Simulation summary

Ta2WC3 (P-3m1) by MS2 -> calculated E_gap 0.00 eV
rhombohedral RbS2Y (#166) by PBE -> average volume per atom 27.6 Å3/atom [measured: volume = 26.95 Å³/atom (302 K, diffraction)]